First-principles data

formula	symmetry	system	method	remark	result	experiment
B3 ClLi	-	-	r2SCAN	-	relative energy (rocksalt phase = 0) 8.39 meV/atom	-
Cd2SSe	P3m1	-	optB88-vdW	doubtful: the differences between the cells may be largely numerical noise or rounding	harmonic mean of the directional hole effective masses 0.228 m_0	-
InN₄Sc₃	C2/m, #12	-	HSE03	-	theoretical Eg 1.9 eV	-
BaFe₂S₃	Cmcm, #63	uniaxial [100] strain of +1.5%	PET-MAD-S 1.6 (machine-learned potential)	-	volume 20 A^3/atom	unstrained BaFe2S3 (Cmcm): volume 21.70 Å³/atom (diffraction)
alpha-PbO	P4/nmm	-	r2SCAN	-	harmonic mean of the directional hole effective masses 2.710 m_0	-
3C-AlN	-	-	LDA	-	theoretical minimum direct band gap 4.023 eV	AlN (F-43m): smallest direct gap 5.93 eV (film, spectroscopic ellipsometry)
HfO₂	P4₂/nmc, #137	-	r2SCAN	-	volume 11 A^3/atom	HfO2 (P21/c): volume 11.53 Å³/atom (diffraction)
HfSi₄Ti₃	P2₁/m, #11	+3% (001) biaxial strain	PBE	-	density of electronic states g(E) within roughly 0.4 eV on either side of the Fermi level 0.440 states/eV per atom; strain energy per atom 23.34 meV/atom; average in-plane stress (tensile positive) 7.935 GPa	-
PtSSe	-	sheet	LDA	-	ionization energy 6.1 eV	-
ScGe2SbTe5	P3m1	-0.8% uniaxial strain along [1-100]	rev-vdW-DF2	-	unit cell dimension a 4.191 Å; lattice constant c 17.10 Å; crystallographic density Dx 6.034 g/cm3; mean nearest-neighbour distance 2.921 Å; distance from antimony to the closest atom in its first coordination shell 2.964 Å; maximum distance from Sb to its first-shell neighbors 3.263 Å	-
MoSe₈W₃	Pmm2, #25	uniaxial [010] strain of +2.4%	GFN1-xTB (tight binding)	-	effective mass of electrons 0.72 m_0	-
Ga₃Mg	Pm3̄m, #221	using the LuGa₃ cell parameters	rev-vdW-DF2	-	density of electronic states g(E) within roughly 0.2 eV on either side of the Fermi level 0.355 states/eV per atom; mean magnitude of the group velocity on the Fermi surface 12.14 10⁵ m/s; modulus of rigidity (Hill average) 12.06 GPa; polycrystalline Young's modulus (Hill) 33.52 GPa; elastic stiffness constant C11 66.63 GPa; elastic stiffness constant C12 43.09 GPa	-
Ba₂Si₅Sn₃Sr₂	Cm, #8	-2% (001) biaxial strain	PBE	-	density of electronic states g(E) within roughly 0.4 eV on either side of the Fermi level 0.224 states/eV per atom; strain energy per atom 6.229 meV/atom; average in-plane stress (tensile positive) -1.607 GPa	-
AlGaP₂	R3m, #160	using the GaAlAs₂ cell parameters	SevenNet-0 (machine-learned potential)	-	modulus of rigidity (Hill average) 36.73 GPa; polycrystalline Young's modulus (Hill) 84.95 GPa; elastic stiffness constant C11 92.48 GPa; elastic stiffness constant C12 17.35 GPa; elastic stiffness constant C13 14.67 GPa; elastic stiffness constant C33 92.60 GPa	-
KRbFe4As4	Cmmm	-	PBE	-	heat of formation -0.3 eV per atom	-
CNa₆Se	R3̄m, #166	-	PBEsol	-	unit cell dimension a 4.687 Å; lattice constant c 33.81 Å; crystallographic density Dx 1.773 g/cm3; mean nearest-neighbour distance 2.649 Å	-
ZrPtS4	-	sheet	LDA	-	electron affinity 5.4 eV	-
ZrCu	P4/nmm	-	PBEsol	-	basal-plane resistivity scaling figure of merit (ρ0λ) 9.412 10⁻¹⁶ Ω m²; product of resistivity and electron mean free path along the c direction 13.22 10⁻¹⁶ Ω m²	-
Mo₃Se₃Te₅W	Pm, #6	+3% biaxial strain parallel to (001), zero out-of-plane strain	PBE	-	theoretical Eg 0.0 eV	-
Al₅NiTi₂	P2, #3	-	r2SCAN	-	density of electronic states g(E) within roughly 0.2 eV on either side of the Fermi level 0.577 states/eV per atom	-
Cu₂NiPt	R3m, #160	-	MACE-MPA-0 (machine-learned potential)	-	B0 177 GPa	-
Se₂TaTe₂W	P3m1, #156	-	PBE+D3(BJ)	-	heat of formation -0.4 eV per atom	-
CrF₂	P4₂/mnm, #136	-	PBEsol	not the ground state	theoretical Eg 0.0 eV	-
β-N₄Si₃	P6₃/m, #176	uniaxial [11̄00] strain of +3.6%	PBE	-	volume 11 A^3/atom	unstrained N4Si3 (P63/m): volume 10.39 Å³/atom (150 K, diffraction)